First-principles data

F2O9Pb2Ti4 [C2/m]; r2SCAN meta-GGA; volume per atom 12.4 Å³/atom
Ag3Ni2O4 [P6_3/mmc]; r2SCAN+U; volume per atom 11.7 Å³/atom; vs experiment: volume 11.72 Å³/atom (diffraction)
CuInS3Ti [P2_1/m]; r2SCAN meta-GGA; volume per atom 20.2 Å³/atom
SrAg2O4 [I41/a]; r2SCAN meta-GGA; volume per atom 13.8 Å³/atom